Simulation summary

We ran PBEsol on LaMnTiSn2 in I-4m2 (remark: doubtful) and found that its enthalpy of formation is -0.36 eV/atom.

When SrPb2SnTe3S in #6 is calculated with HSE06, the calculated lowest direct bandgap is 1.306 eV and the hole effective mass (harmonic mean over directions) is 0.151 m_0.

When unstrained Ba2YNbO6 (Fm-3m) is measured, the highest zone-centre phonon is 806 cm⁻¹ (powder, Raman). We ran PBEsol on cubic double perovskite Ba2YNbO6 (+1% [111] uniaxial strain, lateral dimensions fixed) (remark: without LO-TO splitting) and found that its highest optical phonon frequency at Γ is 794 cm-1.

When Ru3Mo4 in #139 is calculated with HSE06, the enthalpy of formation is 0.24 eV/atom.

We ran AM05 on VPb2 in #180 (remark: not the ground state) and found that its magnetic moment is 0.93 μB/atom.

When TaMoCN in #186 (P3m1-ordered, unlike-pair fraction 25%) is calculated with r2SCAN (remark: doubtful: a label or description may not fit the structure that was computed), the electronic DOS in a window of about ±0.4 eV centered on the Fermi energy is 0.441 states/eV per atom and the relative energy taking the P3m1 atomic ordering with 12% unlike-species pairs as zero is 22.80 meV atom⁻¹.

When C3Si in #51 (under biaxial strain of +3% in the (001) plane) is calculated with Tersoff (force field) (remark: doubtful: it relaxed to a cell whose proportions differ from the given one's by over 8%), the E(ε) − E(0) is 129.0 meV atom⁻¹ and the ⟨σ_∥⟩ (tension positive) is 47.13 GPa.

We ran RPA@r2SCAN on Zr4C2TeSe in P-6m2 and found that its enthalpy of formation is -1.23 eV/atom.

We ran HSE06 on Zr2NiS4 in #8 (-4.5% [010] uniaxial strain, lateral dimensions fixed) and found that its calculated lowest direct bandgap is 0.449 eV.

We ran optPBE-vdW on COS in #160 (P = 2 GPa) and found that its volume is 18.2 A^3/atom.

When Mo3VS8 in #187 (under biaxial strain of +1.5% in the (0001) plane) is calculated with MS-B86bl, the electronic DOS in a window of about ±0.4 eV centered on the Fermi energy is 0.111 states/eV per atom, the spin polarisation near the Fermi level is -43.59 % and the maximum site-projected spin moment is 0.988 μB.

When Cr2Rh3 in #139 is calculated with TPSS (remark: doubtful: it includes the strain energy of another functional's geometry), the enthalpy of formation is -0.04 eV/atom.

When LuNi2TaO6 in R3 is calculated with CAM-B3LYP, the minimum optical phonon frequency ω_min at the Γ point (imaginary modes negative) is 134.3 cm-1.

We ran HSE06 on CuInSi2O6 in #146 (under biaxial strain of -0.5% in the (0001) plane) and found that its calculated lowest direct bandgap is 2.473 eV, its E(ε) − E(0) is 0.853 meV atom⁻¹ and its ⟨σ_∥⟩ (tension positive) is -2.490 GPa.

We ran HSE06 on ordered In0.6Al0.4P0.6Sb0.4 in #44 (uniaxial strain ∥ [100]: -1%) and found that its calculated band-gap energy is 1.15 eV.

We ran r2SCAN on NbMn4Co in #216 (remark: doubtful; without LO-TO splitting) and found that its highest optical phonon frequency at Γ is 436 cm-1.